Computed values

When N3Ru2Zr [P-3m1] is calculated with PET-OMat-S (machine-learned potential), the elastic constant C44 is 155.3 GPa, the Poisson's ratio (Hill average) is 0.290, the longitudinal speed of sound in a polycrystal is 7.321 km/s, the transverse speed of sound in a polycrystal is 3.978 km/s and the elastic Debye temperature is 605.2 K.

When Cu3Fe3Sb2 [P-4m2] is calculated with MACE-MPA-0 (machine-learned potential), the elastic constant C44 is 48.64 GPa.

We ran CHGNet 0.3.0 (machine-learned potential) on ordered W0.5Mo0.5O3 [P4/mmm] and found that its elastic constant C44 is 48.77 GPa, its Poisson's ratio (Hill average) is 0.296, its longitudinal speed of sound in a polycrystal is 7.707 km/s, its transverse speed of sound in a polycrystal is 4.146 km/s and its elastic Debye temperature is 567.6 K.

When AlAsIn2P2 [P3m1] is calculated with PET-MAD-S 1.6 (machine-learned potential), the elastic constant C44 is 29.53 GPa.

We ran SevenNet-0 (machine-learned potential) on Co2InNi [I4/mmm] and found that its elastic constant C44 is 41.19 GPa and its Poisson's ratio (Hill average) is 0.407.

We ran PET-OMat-S (machine-learned potential) on Co4NiRh [P3m1] and found that its elastic constant C44 is 87.10 GPa, its Poisson's ratio (Hill average) is 0.261, its longitudinal speed of sound in a polycrystal is 5.785 km/s, its transverse speed of sound in a polycrystal is 3.292 km/s and its elastic Debye temperature is 481.8 K.

We ran PET-OMat-S (machine-learned potential) on HfNiO3 [R-3] and found that its elastic constant C44 is 76.89 GPa, its Poisson's ratio (Hill average) is 0.299, its longitudinal speed of sound in a polycrystal is 5.653 km/s, its transverse speed of sound in a polycrystal is 3.025 km/s and its elastic Debye temperature is 445.6 K.

We ran PET-OMAD-S (machine-learned potential) on Au4CsSe3 [P4/mmm] and found that its elastic constant C44 is 16.84 GPa, its Poisson's ratio (Hill average) is 0.387, its longitudinal speed of sound in a polycrystal is 2.340 km/s, its transverse speed of sound in a polycrystal is 1.003 km/s and its elastic Debye temperature is 117.3 K.

When CaTiO2S [P4/mmm] is calculated with MACE-MPA-0 (machine-learned potential), the elastic constant C44 is 44.35 GPa, the Poisson's ratio (Hill average) is 0.258, the longitudinal speed of sound in a polycrystal is 8.052 km/s, the transverse speed of sound in a polycrystal is 4.597 km/s and the elastic Debye temperature is 619.0 K.

We ran vdW-DF-cx on GeMgSr [F-43m] and found that its elastic constant C44 is 11.21 GPa, its Poisson's ratio (Hill average) is 0.285, its longitudinal speed of sound in a polycrystal is 4.112 km/s, its transverse speed of sound in a polycrystal is 2.256 km/s and its elastic Debye temperature is 244.6 K.

When AgZn [Pm-3m] (in the unit cell of MnZn) is calculated with DFT (PBE), the elastic constant C44 is 97.29 GPa and the Poisson's ratio (Hill average) is 0.397.

When ordered Hg0.8Mg0.2Se0.2Te0.8 [I-4] is calculated with SevenNet-l3i5 (machine-learned potential), the elastic constant C44 is 17.83 GPa, the Poisson's ratio (Hill average) is 0.348, the longitudinal speed of sound in a polycrystal is 2.792 km/s, the transverse speed of sound in a polycrystal is 1.349 km/s and the elastic Debye temperature is 137.7 K.

We ran optB86b-vdW on Al2Ru [Fm-3m] and found that its elastic constant C44 is 40.11 GPa, its Poisson's ratio (Hill average) is 0.359, its longitudinal speed of sound in a polycrystal is 5.983 km/s, its transverse speed of sound in a polycrystal is 2.805 km/s and its elastic Debye temperature is 368.3 K. Experimentally, Al2Ru (orthorhombic TiSi2 type, Fddd) has a Debye temperature of 520 K (ceramic, from elastic constants, ultrasonic pulse echo).

We ran DFT (PBEsol) on Ge11Sn [P3m1] and found that its elastic constant C44 is 34.36 GPa, its Poisson's ratio (Hill average) is 0.238, its Vickers hardness (empirical estimate) is 6.151 GPa, its longitudinal speed of sound in a polycrystal is 4.707 km/s, its transverse speed of sound in a polycrystal is 2.761 km/s and its elastic Debye temperature is 317.0 K.

We ran SevenNet-0 (machine-learned potential) on geikielite (MgO3Ti) [R-3] and found that its elastic constant C44 is 68.27 GPa, its Poisson's ratio (Hill average) is 0.296, its longitudinal speed of sound in a polycrystal is 8.271 km/s, its transverse speed of sound in a polycrystal is 4.452 km/s and its elastic Debye temperature is 674.7 K. In the lab, it shows a longitudinal speed of sound of 8.38 km/s (ilmenite structure, polycrystal), a transverse speed of sound of 4.49 km/s (ilmenite structure, polycrystal) and a Debye temperature of 687 K (from elastic constants, from the density and sound velocities measured by Liebermann).

We ran PET-OMAD-S (machine-learned potential) on InGa2P2Sb [P3m1] and found that its elastic constant C44 is 26.28 GPa, its Poisson's ratio (Hill average) is 0.310, its Vickers hardness (empirical estimate) is 3.984 GPa, its longitudinal speed of sound in a polycrystal is 4.383 km/s, its transverse speed of sound in a polycrystal is 2.300 km/s and its elastic Debye temperature is 264.4 K.

We ran MACE-MPA-0 (machine-learned potential) on ordered CuGa0.5In0.5O2 [P-3m1] and found that its elastic constant C44 is 27.28 GPa.

When ZnSiN2 [R3m] is calculated with PET-OMat-S+D3(BJ) (machine-learned potential), the elastic constant C44 is 76.86 GPa.

When Cl6PbSi [P312] is calculated with PBEsol+D3, the elastic constant C44 is 1.42 GPa.

We ran PET-OMat-S (machine-learned potential) on ordered Ti0.5Zr0.5C [P63mc] and found that its elastic constant C44 is 89.05 GPa and its Poisson's ratio (Hill average) is 0.368.

We ran SevenNet-l3i5 (machine-learned potential) on H4Li4Sn [I4/m] (remark: doubtful: it relaxed to a cell whose proportions differ from the given one's by over 8%) and found that its elastic constant C44 is 34.80 GPa, its Poisson's ratio (Hill average) is 0.291, its longitudinal speed of sound in a polycrystal is 5.132 km/s, its transverse speed of sound in a polycrystal is 2.784 km/s and its elastic Debye temperature is 416.4 K.

When SSiZr [P4/nmm] is calculated with DFT (r2SCAN), the elastic constant C44 is 91.36 GPa, the Poisson's ratio (Hill average) is 0.213, the longitudinal speed of sound in a polycrystal is 7.270 km/s, the transverse speed of sound in a polycrystal is 4.389 km/s and the elastic Debye temperature is 560.8 K.

When Bi2FeO6Ru [R3] is calculated with MACE-MPA-0 (machine-learned potential), the elastic constant C44 is 45.48 GPa.

We ran PET-OMat-S (machine-learned potential) on ordered Ta0.5Nb0.5N [P-6m2] and found that its elastic constant C44 is 181.8 GPa, its Poisson's ratio (Hill average) is 0.277, its longitudinal speed of sound in a polycrystal is 7.046 km/s, its transverse speed of sound in a polycrystal is 3.913 km/s and its elastic Debye temperature is 586.3 K.

We ran DFT-LDA on Pd [Fm-3m] and found that its elastic constant C44 is 96.17 GPa, its Poisson's ratio (Hill average) is 0.377, its longitudinal speed of sound in a polycrystal is 5.010 km/s, its transverse speed of sound in a polycrystal is 2.224 km/s and its elastic Debye temperature is 309.5 K. Experimentally, it has a C44 of 71.2 GPa (single crystal), a Poisson's ratio of 0.39 (fcc), a longitudinal speed of sound of 4.68 km/s (polycrystal), a transverse speed of sound of 1.958 km/s (298 K, quasi-isotropic) and a Debye temperature of 274 K (bulk value).

When ordered In0.5Ga0.5As0.5Sb0.5 [R3m] is calculated with DFT-LDA (remark: doubtful), the elastic constant C44 is 26.66 GPa, the Poisson's ratio (Hill average) is 0.278, the Vickers hardness (empirical estimate) is 4.525 GPa, the longitudinal speed of sound in a polycrystal is 4.131 km/s, the transverse speed of sound in a polycrystal is 2.291 km/s and the elastic Debye temperature is 251.0 K.

When hexagonal CdH2O2 is calculated with SevenNet-0+D3(BJ) (machine-learned potential), the elastic constant C44 is 13.81 GPa.

We ran SevenNet-0 (machine-learned potential) on LaBiAl2O6 [P-3m1] and found that its elastic constant C44 is 100.6 GPa.

We ran PET-OMat-S (machine-learned potential) on TiRhAl2 [R-3m] and found that its elastic constant C44 is 42.31 GPa, its Poisson's ratio (Hill average) is 0.346, its longitudinal speed of sound in a polycrystal is 5.583 km/s, its transverse speed of sound in a polycrystal is 2.710 km/s and its elastic Debye temperature is 363.8 K.

We ran PET-MAD-S 1.6 (machine-learned potential) on Cd2ZnTe3 [I-4m2] and found that its elastic constant C44 is 22.03 GPa, its Poisson's ratio (Hill average) is 0.323, its longitudinal speed of sound in a polycrystal is 3.317 km/s, its transverse speed of sound in a polycrystal is 1.696 km/s and its elastic Debye temperature is 176.6 K.

When Th5Sn3 [P63/mcm] is calculated with DFT (PBEsol), the elastic constant C44 is 30.59 GPa, the Poisson's ratio (Hill average) is 0.294, the longitudinal speed of sound in a polycrystal is 3.459 km/s, the transverse speed of sound in a polycrystal is 1.867 km/s and the elastic Debye temperature is 199.8 K.

We ran PET-OMat-S+D3(BJ) (machine-learned potential) on ScSbSTe2 [R3m] and found that its elastic constant C44 is 26.82 GPa and its Poisson's ratio (Hill average) is 0.244.